crystal; symmetry; system; theory; remark; result; observed
Ag2K2SeTe; P4mm; (001) in-plane biaxial strain of -1%; PBEsol; -; volume per atom 26.8 Å^3/atom; -
Au2Bi2PNCl2; R3m; -; rVV10; -; volume per atom 24.9 Å^3/atom; -
27R-SiC; R3m; uniaxially strained by -1% along [1-100]; GFN1-xTB (tight binding); -; harmonic average of the effective mass of holes over crystal directions 1.067 m_e; unstrained SiC (phase not stated): hole mass = 1 m_e
ZrTi3Si2Ge2; Pm; -; r2SCAN; -; "ρ 5.616 g/cm3; average distance from each atom to its closest neighbor 2.557 Å; cell length a 5.130 Å; unit cell dimension b 3.725 Å; c lattice constant 6.751 Å; lattice parameter β (conventional cell) 90.69 degrees"; -
Li3As; Fm-3m; -; PBE; -; "lowest optical phonon frequency at Γ (imaginary shown as negative) 180.1 cm^-1; one-third of the trace of the high-frequency dielectric tensor 8.674"; -
WSSe; P-6m2; (0001) in-plane biaxial strain of +1%; PBE+D3(BJ); -; electron effective mass m* 0.43 m_e; -
Al5YN6; P-3m1; -; WC; doubtful: it includes the strain energy of another functional's geometry; formation enthalpy -1.27 eV atom⁻¹; -
CoPt2Fe; P4/mmm; -; PET-OMat-S (machine-learned potential); -; formation enthalpy -0.19 eV atom⁻¹; -
SnCo3PtS2; R-3m; uniaxially strained by +1.6% along [0001]; PBEsol; -; net magnetization 0.39 μB per atom; -
ordered Sn0.5Ge0.5O2; Cmmm; uniaxially strained by +1.5% along [100]; LAK; -; calculated Eg (direct) 1.973 eV; -
InBNSb; R3m; -; PET-OMat-S (machine-learned potential); -; B0 83 GPa; -
tausonite (TiSrO3); -; -; rev-vdW-DF2; -; electron effective mass m* 0.55 m_e; electron mass = 1.8 mₑ (roughly, a density-of-states mass, at light doping, below 9 K, from the electronic specific heat, on Nb-doped single crystals)